DFT results

crystal	space group	system	theory	remark	result	lab value
ZrFeRhGa(110) surface	F-43m	8.6 Å slab	PBEsol	-	electronic DOS in a window of about ±0.2 eV centered on the Fermi energy 0.704 states/eV per atom; degree of spin polarisation around E_F -50.60 %; maximum atom-resolved spin moment 1.708 μ_B	-
TiMnAl2	P4/mmm	-	PBEsol	-	compression modulus 130 GPa	-
Sr3Ta4O12	Im-3	-	vdW-DF2	doubtful	electronic DOS in a window of about ±0.4 eV centered on the Fermi energy 0.169 states/eV per atom	-
wolframite-type iron(II) molybdate(110) surface	-	7.1 Å slab	HSE06	doubtful: the run may have ended in a false, metastable or unconverged electronic or spin state	magnetic moment 0.5 μ_B/atom	-
MnGa12	Im-3	-	PBEsol	-	C44 49.23 GPa; maximum atom-resolved spin moment 0.584 μ_B; VRH Poisson's ratio 0.239; longitudinal wave speed c_L in a polycrystal 4.433 km/s; S-wave velocity of the polycrystalline material 2.598 km/s; Debye temperature from elastic constants 340.7 K	-
ordered Sr0.75Ca0.25O3	C2	-	MACE-MPA-0 (machine-learned potential)	-	Hill shear modulus 21.39 GPa; isotropic Young's modulus in the Voigt–Reuss–Hill (VRH) scheme 57.77 GPa; highest Γ-point phonon frequency of the simulation cell 862.5 cm^-1; formation energy referenced to the Aea2 phases of SrO3 and CaO3 0.039 meV per atom; VRH Poisson's ratio 0.350; longitudinal wave speed c_L in a polycrystal 5.070 km/s	-
tantalum arsenide (TaAs)	I4_1md	Cd-on-Ta substitution, 1-in-18 replacement	PET-OMat-S (machine-learned potential)	-	ΔE_sub 2.8 eV	-
chromium(III) selenide (Cr2Se3)	P-31c	Ti-on-Cr substitution (site 2 of 3), 1-in-16 replacement	PBEsol	-	ΔE_sub -1.8 eV	-
Zr4NS(100) surface	I4_1md	7.9 Å slab	HISS	doubtful: it includes the strain energy of another functional's geometry	γ_surf 1.7 J m⁻²	-
CoNiSi	Pnma	Mo-on-Co substitution, x_Mo = 25%	HSE06	-	electronic DOS in a window of about ±0.4 eV centered on the Fermi energy 0.254 states/eV per atom; degree of spin polarisation around E_F -13.41 %; total spin moment per cell 5.146 μ_B; maximum atom-resolved spin moment 1.751 μ_B	-
SrCaNI	R-3m	(11-20) surface, 5.8 Å film	r²SCAN	-	VBM depth below vacuum 3.0 eV	-
YFeB(101) surface	P4/nmm	12.7 Å slab	PBEsol+DMFT	-	max. long-lived d moment (PM state) 0.466 μ_B; max. d-shell μ_inst 1.775 μ_B; quasiparticle mass enhancement 1.319	-
ordered In0.625Al0.375As	R3m	N-on-As substitution (site 3 of 8), 1-in-24 replacement	r2SCAN+D3(BJ)	doubtful: it includes the strain energy of another functional's geometry	ΔE_sub 1.2 eV	-
TiNbMo2	F-43m	neutral Ti-on-Mo antisite defect (next to 4 Mo and 4 Ti), 32-site supercell, all Δμ = 0 relative to the elemental phases	HSE06	doubtful: it includes the strain energy of another functional's geometry	E_f 0.2 eV	-
Sc3FeC4	Immm	-	r²SCAN	-	cell volume per atom 11 Å^3/atom	volume 11.16 Å³/atom (293 K, diffraction)
MnAu8Cu2	-	(110)-cut slab, around 8 Å in thickness, indices relative to the ordered structure's axes	PBEsol	-	cell length a 6.362 angstrom; lattice parameter b 7.385 angstrom; mean nearest-neighbor separation 2.649 angstrom; thickness t measured between outermost atomic centres 7.069 angstrom	-
ordered Ga0.6Al0.4P0.8Sb0.2(010) surface	Cm	5.9 Å slab	HISS	-	calculated band gap 1.2 eV	-
ordered Mg0.25Zn0.75Te(11-20) surface	P3m1	4.3 Å slab	PBEsol	-	VBM depth below vacuum 5.7 eV	-
TaWReS6	Cm	nanosheet, 1L	HSE12s+SOC	-	electron affinity χ 4.4 eV	-
orthorhombic CsMnO4	Pnma	(001) surface, 7.9 Å film	PBEsol	-	γ_surf 0.1 J m⁻²	-
B2CSe	I-42d	-	PBEsol	-	median of the energy distribution of optical transitions 6.366 eV	-
Ti3B2	P4/mbm	neutral Ti vacancy (12-fold site), 30-atom cell, B-rich	HSE06	doubtful: it includes the strain energy of another functional's geometry	E_f 0.7 eV	-
Sc2InN	R-3m	neutral In self-interstitial, 28-site supercell, all Δμ = 0 relative to the elemental phases	r²SCAN	-	E_f 3.1 eV	-
XA-type Fe2CoSi(110) surface	-	7.8 Å slab	HSE06	-	magnetic moment 1.8 μ_B/atom	-
Cu2Ti3CrS8	R-3m	-	PBEsol	not the ground state	electronic DOS in a window of about ±0.4 eV centered on the Fermi energy 0.408 states/eV per atom; maximum atom-resolved spin moment 2.519 μ_B	-
Zr2S	P63/mmc	Mo substituting for Zr, 1 in 16	OFR2	doubtful: it includes the strain energy of another functional's geometry	ΔE_sub 2.2 eV	-
YSc7	Fm-3m	neutral O interstitial, 32-atom cell	HSE06	-	electronic DOS in a window of about ±0.4 eV centered on the Fermi energy 1.312 states/eV per atom	-
Sc3SiS2	C2/m	In-on-Sc substitution (site 1 of 2), 1-in-15 replacement	r²SCAN	-	electronic DOS in a window of about ±0.4 eV centered on the Fermi energy 0.341 states/eV per atom	-
Cd6SSe2Te3	Pmm2	As-on-Se substitution, 1-in-4 replacement	mBEEF	doubtful: it includes the strain energy of another functional's geometry	ΔE_sub 1.9 eV	-
NbV7Pd	Imm2	-	MACE-MPA-0 (machine-learned potential)	-	cell volume per atom 14 Å^3/atom	-
MgZrZn2(110) surface	Fm-3m	11.5 Å slab	r2SCAN+D3(BJ)	-	work function 4.4 eV	-
scheelite hafnium germanate	-	As-on-Ge substitution, x_As = 25%	HSE06	-	cell length a 4.886 angstrom; unit-cell parameter c 10.50 angstrom; volume change per atom 1.237 %	-